DFT results

compound  symmetry  case  measured  theory  result
triclinic Ti11O18  P1, No. 1  (001) surface plane  -  r2SCAN  surface energy 1.22 J/m²
NaAgBi  P4/nmm  -  -  r2SCAN+rVV10  magnetic moment 0.00 μB per atom
tetragonal K2SrSnSe4  I-42m, No. 121  -  -  HSE06+D3  magnetic moment 0.00 μB per atom
antifluorite lithium telluride  Fm-3m, No. 225  non-spin-polarized  Li2Te (Fm-3m): volume = 22.93 Å³/atom (diffraction)  r2SCAN+rVV10  volume 22.7 Å³ per atom
Sc3Al2B2  Cmmm  -  -  r2SCAN+rVV10  elongation of the equilibrium shape 1; flatness of the equilibrium shape 1.173; share of the equilibrium shape on its main form of face 24 %; mean surface energy of the equilibrium shape 1.99 J/m²; formation energy of a 5 nm particle -0.410 eV per atom; sphericity of the equilibrium shape 0.95
orthorhombic HfTaN2  Pbcm, No. 57  F_i  -  r2SCAN  binding energy of one added F atom 0.37 eV; volume that one added F atom takes up 10.9 Å³; change of the cell's net moment with one F atom added 0.00 μB
monoclinic Sc7Pt2S2  C2/m, No. 12  (20-1) surface plane  -  r2SCAN  work function 3.65 eV
Zn2FeInTi2(PO4)6  R3  -  -  r2SCAN+U  volume 12.3 Å³ per atom
orthorhombic ZnGaON  Pca2_1, No. 29  -  -  r2SCAN  formation energy -1.14 eV per atom
orthorhombic LiIn2I3  Pnma, No. 62  -  -  r2SCAN+rVV10  density 4.73 g/cm³; energy above competing phases 42 meV/atom; cohesive energy 2.64 eV/atom
monoclinic Ba2C  C2/m, No. 12  -  -  r2SCAN  volume 39.8 Å³ per atom
orthorhombic Be2PN3  Cmc2_1, No. 36  -  -  HSE06 with spin-orbit coupling where it matters, over all directions  electron effective mass 0.54 electron masses